Computed values

## GaSb-I
HSE06 results
calculated E$_{gap}$: 0.8 eV
expt.: band gap 0.81 eV (zincblende, 4 K)